rev-vdW-DF2 run on SnReSe4 (P2/m) finished: magnetic moment = 0.14 μ_B/atom
HSE run on Pt3Ge (P6_3/mmc) finished: cell volume per atom = 15.1 Å^3/atom
r²SCAN run on Mn2Pd3Fe3 (Pmmm), +0.8% biaxial strain in the (001) plane (remark: not the ground state) finished: a = 3.537 Å, b = 3.972 Å, c lattice constant = 8.079 Å, D_calc = 8.731 g/cm3, average nearest-neighbour interatomic distance = 2.659 Å, shortest Fe nearest-neighbour distance = 2.659 Å
DFT-LDA run on LiGe2 (R-3m) finished: mean density of states in a window of roughly ±0.2 eV centred on EF = 0.330 states/eV per atom, avg. Fermi velocity vF = 7.715 10⁵ m/s
DFT-LDA run on SnPbS2 (Amm2), +0.5% biaxial strain in the (001) plane finished: total energy per atom referenced to zero strain = 0.490 meV atom⁻¹, average in-plane stress (tensile positive) = 0.716 GPa
v2-sregTM run on Al3Ni4MgCa2 (P-4m2), +1.6% uniaxial strain along [001], other dimensions held (remark: doubtful) finished: mean density of states in a window of roughly ±0.2 eV centred on EF = 0.610 states/eV per atom
HSE06+D3(BJ) run on C10H6O6 (C2/c), at 6 GPa (remark: without LO-TO splitting) finished: top zone-centre optical mode = 3382 1/cm
HSE run on ZnHgCd4Te6 (P3m1), +3% uniaxial strain along [0001], other dimensions held finished: average nearest-neighbour interatomic distance = 2.822 Å, shortest Te nearest-neighbour distance = 2.717 Å, largest Te–ligand distance in the first coordination shell = 2.896 Å
GGA-PBEsol run on NiRuPt2Si4 (Pm) finished: mean density of states in a window of roughly ±0.2 eV centred on EF = 0.361 states/eV per atom
r²SCAN run on B2 RuTa finished: reflectance at 589 nm = 43.33 %, real refractive index (589 nm) = 3.776, absorption index k at 589 nm = 1.960, real refractive index (193 nm) = 1.458
BEEF-vdW run on Pt2Ta2HfS10 (C2/m), +4.5% biaxial strain in the (001) plane finished: mean density of states in a window of roughly ±0.4 eV centred on EF = 0.347 states/eV per atom
HSE06+D3(BJ) run on TiZrTe4 (P2/m), -2.4% biaxial strain in the (100) plane (remark: doubtful: the average over energy may be far from the value at the Fermi level itself, and can even change the other way) finished: mean density of states in a window of roughly ±0.2 eV centred on EF = 0.214 states/eV per atom
r²SCAN run on Ti4SnSe6Te4 (P3m1) finished: mean density of states in a window of roughly ±0.4 eV centred on EF = 0.433 states/eV per atom
TM run on C12H16CdN2S8 (C2/m) finished: calculated Eg^dir = 1.493 eV
mBEEF run on Cr2V2C3 (C2/m) (remark: doubtful: it includes the strain energy of another functional's geometry) finished: ΔHf = -0.21 eV atom⁻¹
SOGGA run on Ni3PdSc4 (R-3m), -1% biaxial strain in the (0001) plane finished: cell volume per atom = 15.6 Å^3/atom
N12 run on BiAgSr2 (P4/mmm), started as P4/mmm (form 1) (remark: without LO-TO splitting) finished: top zone-centre optical mode = 113 1/cm
DSH run on tantalum pentoxide (Cmmm), +1.8% shear strain between [001] and [100] finished: calculated electronic band gap = 4.68 eV; vs observed: unstrained Ta2O5 (Amm2): band gap = 4.0 eV (powder, diffuse reflectance)
HSEsol run on CaNa2I4 (C2/m) finished: calculated Eg^dir = 4.368 eV
r²SCAN+D3(BJ) run on thiourea (P-42_1m) finished: hole effective mass mh* harmonically averaged over directions = 2.242 m_e
GGA-PBEsol run on HfIn3Sc3Se8 (R-3m) finished: elastic tensor component C44 = 27.59 GPa, Voigt-Reuss-Hill Poisson ratio ν_VRH = 0.211, polycrystalline longitudinal elastic wave velocity vl = 3.667 km/s, polycrystalline transverse sound velocity = 2.219 km/s, Debye temperature (elastic) = 249.0 K
r²SCAN run on VOBr3 (Aem2) (remark: doubtful) finished: hole effective mass mh* harmonically averaged over directions = 1.913 m_e
MACE-MPA-0 (machine-learned potential) run on Ag6Au2Fe (C2/m) finished: lowest q = 0 optical phonon frequency ν_opt (minus sign if imaginary) = 60.34 1/cm
SevenNet-l3i5 (machine-learned potential) run on Cu12WMg3 (P4/mmm) finished: lowest q = 0 optical phonon frequency ν_opt (minus sign if imaginary) = 52.67 1/cm